We ran PBEsol on MnHgSeTe (P3m1, no. 156) (remark: not the ground state; without LO-TO splitting) and found that its top zone-centre optical mode is 216 cm-1. We ran r2SCAN on K2Ba2BiSb (P-4m2) (-2.25% biaxial strain in the (100) plane, other dimensions held) (remark: without LO-TO splitting) and found that its top zone-centre optical mode is 134 cm-1. We ran HSE06 on ordered Cd₀.₂₅Hg₀.₂₅Zn₀.₅S (Cm, no. 8) (at a pressure of 4 GPa) (remark: without LO-TO splitting) and found that its top zone-centre optical mode is 340 cm-1. We ran HSE06 on Cu2InScSe3S (P1) (on the lattice of Cu2InAlSe3S) (remark: without LO-TO splitting) and found that its top zone-centre optical mode is 374 cm-1. When ordered Sc₀.₂₅In₀.₂₅Al₀.₅N (R3̄m, no. 166) is calculated with r2SCAN (remark: without LO-TO splitting), the top zone-centre optical mode is 744 cm-1. We ran HSEsol on ordered Cs₀.₅Rb₁.₅Se (P4̄m2, no. 115) (using the CsRb₃S₂ cell parameters) (remark: without LO-TO splitting) and found that its top zone-centre optical mode is 128 cm-1. When Y6Zn3AlGa2 (Immm) (+1.2% uniaxial strain along [001]) is calculated with PET-OMat-S (machine-learned potential) (remark: without LO-TO splitting), the top zone-centre optical mode is 249 cm-1. We ran GFN1-xTB (tight binding) on ZrMoS₄ (Pmmn, no. 59) (remark: doubtful: it relaxed to a cell whose proportions differ from the given one's by over 8%; without LO-TO splitting) and found that its top zone-centre optical mode is 339 cm-1. We ran PBEsol on delafossite ScCuO₂ (R3̄m, no. 166) (under uniaxial strain of -2.4% in the [0001] direction) (remark: without LO-TO splitting) and found that its top zone-centre optical mode is 721 cm-1. When PtCoNi₂Si₂ (P4mm, no. 99) is calculated with HSE06 (remark: doubtful: a missing or small moment may come from starting with too little spin, or none; without LO-TO splitting), the top zone-centre optical mode is 494 cm-1. When K2NiF4-type Rb2MgF4 (I4/mmm) (+2% uniaxial strain along [100]) is calculated with PBEsol (remark: without LO-TO splitting), the top zone-centre optical mode is 425 cm-1. We ran rVV10 on Hf₂PtS₄Se₂ (C2/m, no. 12) (remark: without LO-TO splitting) and found that its top zone-centre optical mode is 317 cm-1. When Al₄NPAs₂ (P4̄2m, no. 111) (+2% (001) biaxial strain) is calculated with HSE06 (remark: without LO-TO splitting), the top zone-centre optical mode is 492 cm-1. When Ag4I3Br (I-42m) is calculated with GFN1-xTB (tight binding) (remark: without LO-TO splitting), the top zone-centre optical mode is 152 cm-1. When Ba₂Cd₃Ag (R3̄m, no. 166) is calculated with SevenNet-l3i5 (machine-learned potential) (remark: without LO-TO splitting), the top zone-centre optical mode is 117 cm-1. We ran LDA on Sc₃ZnC (Pm3̄m, no. 221) (remark: without LO-TO splitting) and found that its top zone-centre optical mode is 411 cm-1. When Sn₂TiS₃Se₃ (P3m1, no. 156) (at a pressure of 2 GPa) is calculated with LDA (remark: without LO-TO splitting), the top zone-centre optical mode is 344 cm-1. We ran r2SCAN+D3(BJ) on ZrTeHBr (R3m, no. 160) (remark: without LO-TO splitting) and found that its top zone-centre optical mode is 1066 cm-1. We ran PBEsol on wurtzite BeO (uniaxial ε_[11̄00] = +2%, ε_⊥ = 0) (remark: without LO-TO splitting) and found that its top zone-centre optical mode is 857 cm-1. In experiments on unstrained BeO (bromellite, P63mc), the highest zone-centre phonon is 1097 cm⁻¹ (Raman). We ran SOGGA11 on KAlGeO₄ (I4̄, no. 82) (remark: without LO-TO splitting) and found that its top zone-centre optical mode is 906 cm-1. We ran LDA on 1T-PdSe2 (P-3m1) (-2% uniaxial strain along [0001]) (remark: without LO-TO splitting) and found that its top zone-centre optical mode is 232 cm-1. Experimentally, unstrained PdSe2 (orthorhombic puckered pentagonal layered, Pbca) has a highest zone-centre phonon of 271.5 cm⁻¹ (300 K, Raman). When CaPtAs₂O₈ (C2/m, no. 12) is calculated with SevenNet-l3i5+D3(BJ) (machine-learned potential) (remark: without LO-TO splitting), the top zone-centre optical mode is 906 cm-1. We ran r2SCAN on Cu₃InC (Pm3̄m, no. 221) (remark: doubtful; without LO-TO splitting) and found that its top zone-centre optical mode is 538 cm-1. We ran r2SCAN on β-HgS (F-43m) (remark: without LO-TO splitting) and found that its top zone-centre optical mode is 157 cm-1. When HgS (F-43m) is measured, the highest zone-centre phonon is 177 cm⁻¹ (film, optical spectra). When YCu₃As₂ (P3̄m1, no. 164) is calculated with PET-OMAD-S (machine-learned potential) (remark: without LO-TO splitting), the top zone-centre optical mode is 208 cm-1. We ran PBEsol on CsLaIn₂I₆ (R3, no. 146) (+0.8% (0001) biaxial strain) (remark: without LO-TO splitting) and found that its top zone-centre optical mode is 129 cm-1. We ran PET-OMat-S (machine-learned potential) on Ta₂VMnCo₂ (C2/m, no. 12) (remark: without LO-TO splitting) and found that its top zone-centre optical mode is 340 cm-1. We ran rVV10 on TiAuCl₆ (P1̄, no. 2) (using the ZrAuCl₆ cell parameters) (remark: without LO-TO splitting) and found that its top zone-centre optical mode is 363 cm-1. We ran HSE12 on Sr₂PdZnN (P4/mmm, no. 123) (remark: without LO-TO splitting) and found that its top zone-centre optical mode is 618 cm-1. When Rb₅CuSbAs (R3m, no. 160) is calculated with rev-vdW-DF2 (remark: without LO-TO splitting), the top zone-centre optical mode is 251 cm-1. When WIr₂Ni (P4/mmm, no. 123) is calculated with r2SCAN (remark: without LO-TO splitting), the top zone-centre optical mode is 202 cm-1. We ran MACE-MPA-0 (machine-learned potential) on Ta₂Mo₃C₂N₃ (P6̄m2, no. 187) (remark: without LO-TO splitting) and found that its top zone-centre optical mode is 601 cm-1.